First-principles data

GW (G0W0@PBE) run on Cs2PdC2 (P-3m1) finished: calculated energy gap = 2.36 eV
LDA run on CdZnHg2Te4 (P-42m), +3% uniaxial strain along [001] finished: calculated energy gap = 0.00 eV
HSE06+D3(BJ) run on hexagonal LiZnSb finished: calculated energy gap = 1.05 eV
LDA run on Se (Pbam) finished: mean atomic volume = 21.5 Å3/atom; vs measured: Se (P21/c): volume = 29.81 Å³/atom (299 K, diffraction)
GFN1-xTB (tight binding) run on In8P3As5 (Pm), Pm-type order, 42% pairs of dissimilar atoms finished: mean atomic volume = 27.4 Å3/atom
LDA run on HfSnS4 (Imma) finished: calculated energy gap = 0.23 eV
PBE+D3(BJ) run on Al4Te2SeS (P3m1), -0.8% biaxial strain in the (0001) plane finished: lattice parameter a = 3.829 angstrom, c-axis length = 16.55 angstrom, density = 3.747 g/cc, average nearest-neighbor distance = 2.510 angstrom, shortest bond length from Se to its first coordination sphere = 2.481 angstrom, distance from selenium to the furthest atom in its first coordination sphere = 2.481 angstrom
PBEsol run on CoNi3SiGe3 (Pm) finished: lattice parameter a = 5.283 angstrom, b = 3.323 angstrom, c-axis length = 5.779 angstrom, density = 7.872 g/cc, average nearest-neighbor distance = 2.301 angstrom, β (conventional cell) = 90.13 deg
PBE run on Zr4Co7Ge6 (Im-3m), +0.5% uniaxial deformation along [001] finished: mean atomic volume = 14.4 Å3/atom
PBEsol+SOC run on La3AlC (Pm-3m), +3% biaxial strain in the (001) plane finished: density of states within about 0.2 eV of the Fermi energy = 0.772 states/eV per atom
PW91 run on CoFe2 (Cmmm) finished: magnetic moment = 2.26 μB/atom
PBE run on GeCSe4 (C2) finished: density = 4.084 g/cc, average nearest-neighbor distance = 2.093 angstrom, lattice parameter a = 12.11 angstrom, b = 5.653 angstrom, c-axis length = 9.625 angstrom, β (conventional cell) = 98.62 deg
HSE06@PBE run on corundum-type In2O3 (R-3c), biaxial ε∥ = -2.4%, (0001) plane finished: calculated energy gap = 2.77 eV; vs measured: unstrained In2O3 (corundum (α), R-3c): optical gap = 3.7 eV
PBEsol run on PbBi2TiO6 (R3), biaxial ε∥ = +1%, (0001) plane finished: static relative permittivity = 46.4
r²SCAN run on KAgV3O7 (Fmmm) finished: largest single-site spin moment (m_max) = 1.130 Bohr magnetons
PBE run on LuMn4Al8 (I4/mmm) finished: mean atomic volume = 14.4 Å3/atom